DFT results

r2SCAN meta-GGA predicts that tetragonal Sn3AlAu4Ba2 [P-4m2] has a width of the hyperbolic region of 0.00 eV and an average interband ε₂ between 800 and 2500 nm of 25.
r²SCAN+SOC predicts that CaLa2Se4 [Cmcm] has a spin splitting of the valence band of 0.00 meV, a valence-band spin-splitting coefficient α of 0.00 eV Å, a conduction band spin-splitting energy of 0.00 meV and a linear spin-splitting coefficient of the conduction band of 0.00 eV Å.
r²SCAN+U shifted to the HSE06 gap predicts that monoclinic VMgY2O6 [P21/c] has an absorption threshold for vertical transitions at α = 1 μm⁻¹ of 3.07 eV, a calculated energy difference ΔE (absorption onset minus band gap) of 0.09 eV, an absorption threshold for vertical transitions at α = 10 μm⁻¹ of 4.71 eV, a direct-transition absorption coefficient α(589 nm) of 0.00 per μm and a theoretical maximum power conversion efficiency of a 0.5 μm thick solar cell from direct absorption of 2.1 %.
r2SCAN meta-GGA gives Pm3AuO6 [P-1] a Pm 5d electron count per atom (filled states) of 1.2, a Pm 5d-band center vs. VBM (occupied states) of -2.43 eV, an Au 5d electron count per atom (filled states) of 8.8, an Au 5d-band center vs. VBM (occupied states) of -3.88 eV, an O 2p electron count per atom (filled states) of 4.9 and an O 2p-band center vs. VBM (occupied states) of -1.94 eV.
r2SCAN meta-GGA predicts that monoclinic BiCoSc4 [C2/c] has a hydrostatic bulk modulus of 58.7 GPa.
r²SCAN+rVV10 gives TiSbSe3 [Pnma] a Bader volume averaged over Ti sites of 10.5 Å^3, a Bader volume averaged over Sb sites of 24.9 Å^3 and a Bader volume averaged over Se sites of 29.0 Å^3.
r2SCAN meta-GGA predicts that trigonal Ba3Ge6O12N2 [P-3] has a N quadrupolar coupling magnitude of 2.82 MHz and a highest nuclear quadrupole resonance frequency of nitrogen of 2.12 MHz.
r²SCAN+SOC predicts that orthorhombic AgKRb2O2 [Pnnm] has a spin splitting of the valence band of 0.00 meV, a valence-band spin-splitting coefficient α of 0.00 eV Å, a conduction band spin-splitting energy of 0.00 meV and a linear spin-splitting coefficient of the conduction band of 0.00 eV Å.
r2SCAN meta-GGA predicts that cubic SnSc3B [Pm-3m] has an atomic volume of 20.1 A^3/atom. As measured, it has a volume of 19.10 Å³/atom (diffraction).
r²SCAN shifted to the HSE06 gap gives tetragonal Sn2Rh2TiHfLi2 [P-4m2] a calculated energy difference ΔE (absorption onset minus band gap) of 0.30 eV, an absorption threshold for vertical transitions at α = 10 μm⁻¹ of 2.04 eV, a direct-transition absorption coefficient α(589 nm) of 17 per μm and a theoretical maximum power conversion efficiency of a 0.5 μm thick solar cell from direct absorption of 20.5 %.
r²SCAN+U predicts that monoclinic VNbLaO6 [C2] has a shortest V–O distance of 1.87 Å, a shortest Nb–O distance of 1.96 Å and a shortest La–O distance of 2.42 Å.
r2SCAN meta-GGA predicts that rhombohedral ReCaF6 [R-3] has a shortest Re–F distance of 1.96 Å and a shortest Ca–F distance of 2.25 Å.